DFT results

Within PBE+D3, 2H-SnS2 [P-3m1] is found to have a calculated min. direct gap of 1.871 eV. In the lab, it shows a smallest direct gap of 2.88 eV (optical measurement). Within SCAN, orthorhombic FeCo [#65] (uniaxial [001] strain of +1%, laterally clamped) is found to have an electronic DOS in a window of about ±0.2 eV centered on the Fermi energy of 0.482 states/eV per atom, an average v_F of 5.727 10⁵ m/s, a spin polarization near the Fermi level of -43.40 %, a maximum spin magnetic moment on a single atom of 2.790 μB, a strain energy E_s of 0.659 meV/atom and a uniaxial stress (tension positive) of 3.703 GPa. Experimentally, unstrained FeCo (ordered CsCl type, Pm-3m) has an ordered moment of 3.05 μB (for Fe, approximate). Within PET-OMat-S (machine-learned potential), tetragonal Ni3Co3Cu2 [#115] is found to have an E_f of 0.10 eV atom⁻¹. orthorhombic V4BaP4 [#64] was studied in GGA-PBE, where its E_f equals 0.01 eV atom⁻¹. trigonal Sn2Zr2S7Se [#156] (pressurized to 1 GPa) was studied in RPBE, where its calculated E_g equals 0.49 eV. orthorhombic NbScO4 [#65] was studied in GGA-PBE, where its effective mass of electrons equals 0.87 m₀. Within DFT-LDA, B2 RuTi (pressurized to 3 GPa) (remark: without LO-TO splitting) is found to have an ω_max(Γ) of 240 cm^-1. Within MACE-MPA-0 (machine-learned potential), tetragonal TaHfGe2 [#123] is found to have a polycrystalline shear modulus in the Voigt-Reuss-Hill approximation of 49.93 GPa, a Hill-averaged Young's modulus of 133.0 GPa, a C11 of 198.2 GPa, a C12 of 150.0 GPa, a C13 of 46.43 GPa and a C33 of 302.9 GPa. rutile TiO2 (uniaxial strain ε = -1.2% along [001]) was studied in Buckingham (force field), where its strain energy E_s equals 1.683 meV/atom and its uniaxial stress (tension positive) equals -4.454 GPa. Within revPBE, cubic Zr3Y [#221] is found to have an average v_F of 3.372 10⁵ m/s. trigonal Nb3VS4Se4 [#164] (-1% equibiaxial strain in (0001)) was studied in PBE+D3(BJ), where its cell volume per atom equals 18.7 A^3/atom. Within r²SCAN+rVV10, PbSnSSe [Amm2] (-2% uniaxial strain along [100]) is found to have a longest Se–neighbour distance in the first coordination sphere of 2.988 Å and a mean lateral strain ε_lat of 0.644 %.